First-principles data

Crystal  Space group  System  Theory  Remark  Result  expt.
gamma-MgAgSb  -  external pressure of 3 GPa  DFT-PBEsol  without LO-TO splitting  highest phonon wavenumber at q = 0 (without LO–TO splitting) 198 1/cm  -
CsCl-type AuZn  -  ε_[111] = -0.5%, uniaxial  MACE-MPA-0 (machine-learned potential)  without LO-TO splitting  highest phonon wavenumber at q = 0 (without LO–TO splitting) 129 1/cm  -
tetragonal CsO2  I4/mmm  -  PET-OMAD-S (machine-learned potential)  -  cell volume per atom 22.1 Å³ per atom  volume = 24.55 Å³/atom (diffraction)
zinc-blende AlAs  -  -3.6% strain along the [110] axis, no transverse cell relaxation  AM05  -  mh* (harmonic average over directions) 0.245 mₑ; strain energy Es 12.90 meV per atom; longitudinal stress in uniaxial tension (+) or compression (−) -5.102 GPa  -
V2WCN2  P3m1  -  PET-MAD-S 1.6 (machine-learned potential)  without LO-TO splitting  highest phonon wavenumber at q = 0 (without LO–TO splitting) 696 1/cm  -
delta′-LiAl3  Pm-3m  -  DFT-PBEsol  -  near-Fermi-level density of states (DOS, window half-width ≈ 0.2 eV) 0.327 states/eV per atom; ⟨vF⟩ 11.54 10⁵ m/s; Hill-averaged shear modulus GH 43.44 GPa; Young's modulus E in the Hill approximation 107.2 GPa; elastic modulus C11 127.7 GPa; elastic modulus C12 36.92 GPa  -
cubic BAs  F-43m  -  DFT-PBEsol  -  cell volume per atom 13.6 Å³ per atom  volume = 13.63 Å³/atom (diffraction)
ordered In0.5Al0.5P  P3m1, No. 156  -  DFT-PBEsol  -  conduction-band effective mass 0.35 mₑ  -
hexagonal GaN  -  ε_[0001] = -3%, uniaxial  GFN1-xTB (tight binding)  -  strain energy Es 6.826 meV per atom; longitudinal stress in uniaxial tension (+) or compression (−) -5.623 GPa  -
cubic BaF2  -  ε_[110] = -1.5%, uniaxial  MS2  -  conduction-band effective mass 0.50 mₑ  -
SrAlSiH  P3m1, No. 156  (0001) in-plane biaxial strain of -0.75%  PET-OMat-S (machine-learned potential)  -  cell volume per atom 18.9 Å³ per atom  -
B2 ScPt  Pm-3m, No. 221  -  PET-OMat-S (machine-learned potential)  -  cell volume per atom 18.1 Å³ per atom  volume = 17.45 Å³/atom (diffraction)